First-principles data

In2Sc3Y2N7 (R3m) by MACE-MPA-0 (machine-learned potential) => average volume per atom 12.8 Å3/atom
Al3NP2 (P3m1), pressurized to 20 GPa by SCAN+rVV10 => average volume per atom 14.5 Å3/atom
CoAuNa2O4 (Cm), (100) plane strained biaxially by -0.75% by r²SCAN => average volume per atom 13.6 Å3/atom
MgAgCsTe2 (I-4m2), under uniaxial strain of +3% in the [100] direction by r2SCAN+rVV10 => average volume per atom 33.5 Å3/atom
AlNbTiC (P-3m1) by r2SCAN+SOC => average volume per atom 14.2 Å3/atom
BaScAgS2Se (Cmcm) by r²SCAN => average volume per atom 24.0 Å3/atom
Ba2AgAuAs2 (P-6m2) by r²SCAN => average volume per atom 27.7 Å3/atom
V5Mo3 (P4/mmm) by r2SCAN+SOC => average volume per atom 14.0 Å3/atom
ZnIn (I41/amd) by r2SCAN+D3(BJ)-ATM => average volume per atom 19.8 Å3/atom
Zn4CsP3 (P4/mmm), under uniaxial strain of +2.4% in the [001] direction by WC => average volume per atom 21.0 Å3/atom; vs measured: unstrained Zn4CsP3 (P4/mmm): volume = 21.56 Å³/atom (200 K, diffraction)
InAl2 (I4/mmm) by r2SCAN+SOC => average volume per atom 19.3 Å3/atom
Ta3B4 (Immm) by GGA-PBEsol => average volume per atom 10.2 Å3/atom; vs measured: volume = 10.30 Å³/atom (diffraction)
GaIr2Sr2Ge (P4mm) by PET-OMAD-S (machine-learned potential) => average volume per atom 22.5 Å3/atom
Ca4AgAu3P4 (Imm2) by HSE => average volume per atom 20.9 Å3/atom
Ga8P7As (R3m) by r²SCAN => average volume per atom 20.5 Å3/atom
orthorhombic LaGaO3 (Pnma) by BEEF-vdW => average volume per atom 12.3 Å3/atom; vs measured: volume = 11.74 Å³/atom (diffraction)
ScIrGa2 (Cmcm), at 1.5 GPa by GGA-PBEsol => average volume per atom 16.2 Å3/atom
Al2InSc2N5 (R-3m), pressurized to 8 GPa by r²SCAN => average volume per atom 10.1 Å3/atom
AgPd (Pmmn) by AM05 => average volume per atom 15.5 Å3/atom
AuLuO (P4/nmm) by r²SCAN => average volume per atom 16.9 Å3/atom
BeO (I4/m) by PET-OMat-S+D3(BJ) (machine-learned potential) => average volume per atom 8.0 Å3/atom; vs measured: BeO (P63mc): volume = 6.90 Å³/atom (diffraction)
NbTa (Fd-3m) by r2SCAN+rVV10 => average volume per atom 17.9 Å3/atom
AlB3N4 (P-43m) by GGA-PBEsol => average volume per atom 7.0 Å3/atom
CoRuZrSc (P4mm) by GGA-PBEsol => average volume per atom 15.8 Å3/atom
HfZrCS (R3m) by SevenNet-0 (machine-learned potential) => average volume per atom 15.3 Å3/atom
Ta6CN2 (P312) by BEEF-vdW => average volume per atom 13.6 Å3/atom
Al3PtSr (I4mm) by HSE => average volume per atom 20.8 Å3/atom
Ag2MgSiSe4 (I-42m) by PBEsol+D3(BJ)-ATM => average volume per atom 23.9 Å3/atom
ZnCd2MgO4 (R3m) by DFT-LDA => average volume per atom 13.6 Å3/atom
Rb4SeTe (R-3m), (11-20) plane strained biaxially by -2.4% by PET-OMat-S+D3(BJ) (machine-learned potential) => average volume per atom 45.2 Å3/atom
MoWO4 (R3m) by r2SCAN+rVV10 => average volume per atom 11.2 Å3/atom
Cu2HgSnS4 (I-42m) by r²SCAN => average volume per atom 21.3 Å3/atom